Task: estimate the PBEsol0 result for AgNbN2 [R-3m].
Answer: calculated minimum direct energy gap 2.432 eV

Q: What does HSE06 give for monoclinic LuS2 [C2/m]?
A: The calculated minimum direct energy gap is 3.177 eV, the G_H is 36.67 GPa, the E_VRH is 95.18 GPa, the ν (Hill average) is 0.298, the longitudinal wave speed c_L in a polycrystal is 4.579 km/s and the v_t (polycrystal) is 2.457 km/s.

Q: What does DD-PBE0 give for rhombohedral MgAl2PbO6 [R3] (fixed MgAl2GeO6 cell)?
A: The calculated minimum direct energy gap is 3.737 eV.

Task: estimate the HISS result for rhombohedral Hg3Zn2STe4 [R3m].
Answer: calculated minimum direct energy gap 0.592 eV and hole effective mass m_h* harmonically averaged over directions 0.157 m0

Q: What does HSE06@PBE give for trigonal germanium carbide [P3m1]?
A: The calculated minimum direct energy gap is 4.167 eV.

Q: What does mTASK give for lithium niobite (LiNbO2) (-1.5% axial strain in the [1-100] direction)?
A: The calculated minimum direct energy gap is 1.993 eV.

Task: estimate the B3LYP result for rhombohedral Ga2Al2P3Sb [R3m].
Answer: calculated minimum direct energy gap 1.214 eV

Task: estimate the HSE06 result for rhombohedral Cd2Hg3S5 [R3m] (-1.2% axial strain in the [1-100] direction).
Answer: calculated minimum direct energy gap 0.921 eV, E_strained − E_unstrained 0.626 meV atom⁻¹ and uniaxial stress (tension positive) -0.617 GPa

Q: What does GW (G0W0@HSE06) give for tetragonal Tl5AuO2Se [P4/mmm] (fixed Cs5AuO2Se cell)?
A: The calculated minimum direct energy gap is 0.436 eV.

Task: estimate the HSE06 result for CdZrO3 [Pnma].
Answer: calculated minimum direct energy gap 4.230 eV

Task: estimate the HSE06 result for double perovskite tricalcium tungstate (+2.4% uniaxial deformation along [100], cell otherwise fixed).
Answer: calculated minimum direct energy gap 4.773 eV and median energy of optical excitations 9.450 eV

Task: estimate the HSE06+D3(BJ) result for C7H4Br2Se [P21/m].
Answer: calculated minimum direct energy gap 1.849 eV

Task: estimate the HSE06 result for beta′-molybdic oxide (at 3 GPa).
Answer: calculated minimum direct energy gap 3.081 eV
In the lab, MoO3 (orthorhombic alpha-MoO3, Pnma) shows a smallest direct gap of 3.2 eV (nanostructure, diffuse reflectance spectroscopy).

Task: estimate the B3LYP result for CaZn2O3 [Immm] (at 5 GPa).
Answer: calculated minimum direct energy gap 4.184 eV

Task: estimate the M06-SX result for tetragonal HgCdSeTe [P-4m2].
Answer: calculated minimum direct energy gap 0.658 eV

Task: estimate the PBEsol result for CsIBr6 [P-1] (started as P-1).
Answer: calculated minimum direct energy gap 1.718 eV

Task: estimate the HSE06 result for orthorhombic Ba2CdSb2 [Cmc2_1].
Answer: calculated minimum direct energy gap 1.050 eV

Q: What does HSE06 give for tetragonal SrNa2S2 [I4/mmm]?
A: The calculated minimum direct energy gap is 3.281 eV.

Q: What does HSE06+D3(BJ) give for monoclinic C10H16N2O3Se4 [C2/c] (fixed C10H16N2O3S4 cell)?
A: The calculated minimum direct energy gap is 3.381 eV.

Q: What does HSE06 give for Ta2O5 [C2/m] (-2.25% biaxial strain in the (010) plane)?
A: The calculated minimum direct energy gap is 4.864 eV and the hole effective mass m_h* harmonically averaged over directions is 1.233 m0.
Experiment gives unstrained Ta2O5 (Amm2) a band gap of 4.0 eV (powder, diffuse reflectance).

Task: estimate the HSE06 result for monoclinic GeSc2S4 [C2/m] (fixed GeIn2S4 cell).
Answer: calculated minimum direct energy gap 1.968 eV

Q: What does r2SCANh give for monoclinic Na2ZnSiS4 [Pc]?
A: The calculated minimum direct energy gap is 4.627 eV.

Q: What does HSE06+D3 give for triclinic C12H14Cl2N2O8 [P-1] (at 4.5 GPa)?
A: The calculated minimum direct energy gap is 4.748 eV.

Task: estimate the PBEsol+D3 result for rhombohedral cadmium metagermanate [R-3c] (at 20 GPa).
Answer: calculated minimum direct energy gap 1.950 eV

Q: What does LDA give for C18H10I2O2S2 [P21/c]?
A: The calculated minimum direct energy gap is 1.129 eV.

Q: What does r2SCAN give for monoclinic PbGe3SSe3 [Cm] (remark: doubtful: it relaxed to a cell whose proportions differ from the given one's by over 8%)?
A: The calculated minimum direct energy gap is 0.744 eV.

Task: estimate the SCAN+rVV10 result for trigonal BaLaO6I [P312].
Answer: calculated minimum direct energy gap 2.594 eV

Task: estimate the rVV10 result for C17H10N5O8Se4 [P-1] (on the lattice of C17H10N5O8S4).
Answer: calculated minimum direct energy gap 0.846 eV

Q: What does evGW0@r2SCAN give for Li2SnF6 [P321] (-1% biaxial strain in the (10-10) plane) (remark: doubtful: the cell may not be fully relaxed)?
A: The calculated minimum direct energy gap is 10.74 eV.

Q: What does HSE06 give for monoclinic Pb4Te2SSe [Cm]?
A: The calculated minimum direct energy gap is 1.403 eV.

Q: What does HSE06 give for ZnIn2S2TeSe [P1]?
A: The calculated minimum direct energy gap is 1.934 eV and the median energy of optical excitations is 6.015 eV.

Q: What does HSE06+D3 give for monoclinic C5H8NO3PSe [P2_1/c]?
A: The calculated minimum direct energy gap is 3.197 eV.